Task: estimate the r2SCAN result for LiPbTb3Te3 (space group No. 221).
Answer: V/N 30 Å3/atom

Q: What does PBEsol give for CaLaPb (space group I4/mmm)?
A: The V/N is 33 Å3/atom.

Task: estimate the HSE06 result for Li3NbO4 (space group No. 59).
Answer: V/N 10 Å3/atom
In the lab, Li3NbO4 (C2/m) shows a volume of 9.39 Å³/atom (20 K, diffraction).

Task: estimate the HSE06 result for LiNb3O8 (space group No. 14).
Answer: V/N 11 Å3/atom
Experimentally, it has a volume of 11.40 Å³/atom (diffraction).

Q: What does r2SCAN give for CaY3ScSi3 (space group No. 162)?
A: The V/N is 24 Å3/atom.

Q: What does r²SCAN+rVV10 give for Li2Si4O9 (space group R-3)?
A: The V/N is 14 Å3/atom.

Task: estimate the r2SCAN result for Zn2Al2O5 (space group No. 4).
Answer: V/N 12 Å3/atom

Task: estimate the r²SCAN+rVV10 result for SrAtF (space group No. 129).
Answer: V/N 28 Å3/atom

Task: estimate the r2SCAN result for BaSrBe4P4 (space group No. 123).
Answer: V/N 17 Å3/atom

Task: estimate the r2SCAN result for YF3 (space group No. 176).
Answer: V/N 13 Å3/atom
In the lab, YF3 (Pnma) shows a volume of 11.96 Å³/atom (diffraction).

Q: What does r2SCAN give for ZnSiP2 (space group Pna21)?
A: The V/N is 19 Å3/atom.

Task: estimate the r²SCAN+rVV10 result for In7Ta4F24 (space group No. 2).
Answer: V/N 17 Å3/atom

Task: estimate the r2SCAN result for antiferroelectric NaCN (space group No. 59).
Answer: V/N 16 Å3/atom

Task: estimate the PBE result for YAu2Si2 (space group No. 139).
Answer: V/N 19 Å3/atom

Task: estimate the r2SCAN result for BaBe2Si2O7 (space group Pmn21).
Answer: V/N 11 Å3/atom
Experiment gives BaBe2Si2O7 (Pmn21) a volume of 11.16 Å³/atom (293 K, diffraction).

Task: estimate the PBEsol result for TiAuAl (space group No. 216).
Answer: V/N 18 Å3/atom